Computed values

Compound	Symmetry	Case	experiment	Functional	Remark	Result
Al5Ta3	Fmm2	-	-	SCAN	-	density of states within about 0.2 eV of the Fermi level 0.576 states/eV per atom
cubic lanthanum ferrite	Pm-3m	-	LaFeO3 (Pnma): ordered moment = 3.77 μB (powder, for Fe, time-of-flight neutron diffraction)	r²SCAN+SOC	-	density of states within about 0.2 eV of the Fermi level 0.300 states/eV per atom; largest spin moment on one atom 3.720 μB; largest orbital moment on one atom, in size 0.036 μB
NiCuSi4	R-3m	-	-	optPBE-vdW	-	density of states within about 0.2 eV of the Fermi level 0.313 states/eV per atom
Cu4RhNb	F-43m	-	-	GGA-PBEsol	doubtful: the average over energy may be far from the value at the Fermi level itself, and can even change the other way	density of states within about 0.2 eV of the Fermi level 0.322 states/eV per atom
vulcanite copper monotelluride	-	-	-	rVV10	doubtful	density of states within about 0.2 eV of the Fermi level 0.400 states/eV per atom
Ga3AlAsBi3	Pmm2	-	-	HSE	-	density of states within about 0.2 eV of the Fermi level 0.011 states/eV per atom
Al3Ru2Mg	P4/mmm	-	-	HSEsol	-	density of states within about 0.2 eV of the Fermi level 0.190 states/eV per atom
CoFeSb	P4/nmm	-	-	DFT-LDA	-	density of states within about 0.2 eV of the Fermi level 1.316 states/eV per atom; spin polarisation near the Fermi level -51.48 %; largest spin moment on one atom 2.340 μB
hexagonal molybdenum phosphide	-	under biaxial strain of +3% in the (11-20) plane, other dimensions fixed	-	HSE	-	density of states within about 0.2 eV of the Fermi level 0.308 states/eV per atom; mean Fermi velocity 7.493 10⁵ m/s; energy relative to the unstrained cell 47.62 meV/atom; mean in-plane stress, positive in tension 16.84 GPa
rhombohedral antimony	R-3m	(10-10)-plane biaxial strain: +1.5%	-	HSE	-	density of states within about 0.2 eV of the Fermi level 0.048 states/eV per atom; energy relative to the unstrained cell 2.477 meV/atom; mean in-plane stress, positive in tension 0.887 GPa
ordered In0.5Ga0.5	Cmcm	-	-	GGA-PBEsol	-	density of states within about 0.2 eV of the Fermi level 0.414 states/eV per atom; mean Fermi velocity 11.66 10⁵ m/s
PdPtRhY	Pmmm	in the ScRhPtPd lattice	-	DFT-LDA	-	density of states within about 0.2 eV of the Fermi level 0.906 states/eV per atom; mean Fermi velocity 3.930 10⁵ m/s
InNiAu2	I4/mmm	in the Au2AgIn lattice	-	optB88-vdW	-	density of states within about 0.2 eV of the Fermi level 0.605 states/eV per atom; mean Fermi velocity 6.790 10⁵ m/s; largest spin moment on one atom 0.000 μB
Ti3S5Te	P31m	-	-	r²SCAN+rVV10	-	density of states within about 0.2 eV of the Fermi level 0.152 states/eV per atom
AlGaZn2Ca	I-4m2	-	-	MS0	-	density of states within about 0.2 eV of the Fermi level 0.325 states/eV per atom
Ga3SbNAs3	Amm2	-	-	HSE	-	density of states within about 0.2 eV of the Fermi level 0.294 states/eV per atom